At the r2SCAN meta-GGA level, NaZn4AsTe3 [P63mc] shows a theoretical smallest direct gap of 1.48 eV and a theoretical band gap with SOC of 1.26 eV.
Experimentally, CsCl (Pm-3m) has a band gap of 8.3 eV. According to r2SCAN+rVV10, α-CsCl [#221] has a theoretical smallest direct gap of 5.81 eV.
According to r2SCAN+U, Li7Cr2O6F3 [C2/m] has a theoretical smallest direct gap of 1.01 eV.
At the HSE06 hybrid DFT level, HfSeS [P3m1] shows a theoretical smallest direct gap of 2.46 eV.
According to HSE06 hybrid DFT, RuAsP [#31] has a theoretical smallest direct gap of 1.53 eV.
At the r2SCAN meta-GGA level, AgHg2AsCl2 [#122] shows a theoretical smallest direct gap of 0.85 eV.
At the HSE06 hybrid DFT level, RbSO3Br [P-3m1] shows a theoretical smallest direct gap of 5.44 eV.
At the HSE06 hybrid DFT level, SrMg5SbAs3 [P3m1] shows a theoretical smallest direct gap of 1.68 eV.
At the HSE06 hybrid DFT level, Tl2Cu2HfTe4 [#12] shows a theoretical smallest direct gap of 0.38 eV.
According to HSE06 hybrid DFT, KNa2AgBr4 [#119] has a theoretical smallest direct gap of 4.45 eV.
At the HSE06 hybrid DFT level, LiI·H2O [Pmm2] shows a theoretical smallest direct gap of 4.44 eV.
According to r2SCAN meta-GGA, LiTaS3 [C2/m] has a theoretical smallest direct gap of 1.11 eV.
At the HSE06 hybrid DFT level, Ca(HSeO3)2·H2O [P-1] shows a theoretical smallest direct gap of 5.88 eV.
According to HSE06 hybrid DFT, tetragonal double perovskite Sr2ZnWO6 has a theoretical smallest direct gap of 4.73 eV.
According to HSE06 hybrid DFT, MoTe4I [#2] has a theoretical smallest direct gap of 1.12 eV.
According to HSE06 hybrid DFT, ordered AgTa0.5Nb0.5O3 [#146] has a theoretical smallest direct gap of 3.49 eV and a theoretical band gap with SOC of 3.35 eV.
At the HSE06 hybrid DFT level, Sr2ScSbO6 [#225] shows a theoretical smallest direct gap of 5.91 eV.
According to HSE06 hybrid DFT, K2(NH3)H2 [#8] has a theoretical smallest direct gap of 4.57 eV.
According to HSE06 hybrid DFT, KBa2SnS4Cl [#140] has a theoretical smallest direct gap of 3.52 eV.
At the HSE06 hybrid DFT level, ZnCN2 [#36] shows a theoretical smallest direct gap of 5.07 eV.
At the HSE06 hybrid DFT level, Sr2BiSbO6 [#148] shows a theoretical smallest direct gap of 4.14 eV, a ρ_calc of 6.79 g/cc and a decomposition energy (negative if stable) of 33 meV per atom.
According to r2SCAN+rVV10, K3SbSe4 [#217] has a theoretical smallest direct gap of 1.75 eV.
At the HSE06 hybrid DFT level, CaHfO3 [#161] shows a theoretical smallest direct gap of 6.43 eV, a ρ_calc of 6.79 g/cc and a decomposition energy (negative if stable) of 12 meV per atom.
According to HSE06 hybrid DFT, Rb2TeI2Cl4 [#12] has a theoretical smallest direct gap of 2.85 eV.